{"compound": "MnFeGe", "space_group": "Pmmn", "system": "+1.6% biaxial strain in the (001) plane", "method": "MACE-MPA-0 (machine-learned potential)", "volume per atom [Å³/atom]": 13.6}
{"compound": "Mg2PbSe3", "space_group": "P2_1/m, no. 11", "method": "PET-OMat-S (machine-learned potential)", "volume per atom [Å³/atom]": 23.9}
{"compound": "C7H5IO2", "space_group": "P2_1, no. 4", "method": "r²SCAN+rVV10+SOC", "volume per atom [Å³/atom]": 11.5, "experiment": "volume 11.98 Å³/atom (153 K, diffraction)"}
{"compound": "YGeTaO6", "space_group": "P-31m, no. 162", "method": "SevenNet-l3i5 (machine-learned potential)", "volume per atom [Å³/atom]": 12.6}
{"compound": "Pt7Nb2", "space_group": "C2/m, no. 12", "method": "PBEsol", "remark": "doubtful: it relaxed to a cell whose proportions differ from the given one's by over 8%", "volume per atom [Å³/atom]": 15.9}
{"compound": "C10H22", "space_group": "P-1", "system": "at 1.5 GPa", "method": "HSE06+D3", "volume per atom [Å³/atom]": 6.7, "experiment": "C10H22 (P-1) at ambient pressure: volume 7.93 Å³/atom (150 K, diffraction)"}
{"compound": "GaMnPd2", "space_group": "Fm-3m, no. 225", "method": "r²SCAN", "volume per atom [Å³/atom]": 14.6}
{"compound": "Mg4La4BiP3O2", "space_group": "Amm2", "method": "HSE06", "volume per atom [Å³/atom]": 20.5}
{"compound": "Sn4S3Te", "space_group": "Cmmm", "method": "PBEsol", "volume per atom [Å³/atom]": 25.3}
{"compound": "Hf2Cr2C3", "space_group": "R3m, no. 160", "system": "under biaxial strain of +1% in the (10-10) plane", "method": "PET-OMat-S (machine-learned potential)", "volume per atom [Å³/atom]": 11.7}
{"compound": "ZrAlMoN3", "space_group": "I4mm", "method": "r²SCAN", "volume per atom [Å³/atom]": 10.3}
{"compound": "TaNbZn4Tl2", "space_group": "P4/mmm", "system": "+0.5% biaxial strain in the (110) plane", "method": "r²SCAN", "volume per atom [Å³/atom]": 17.2}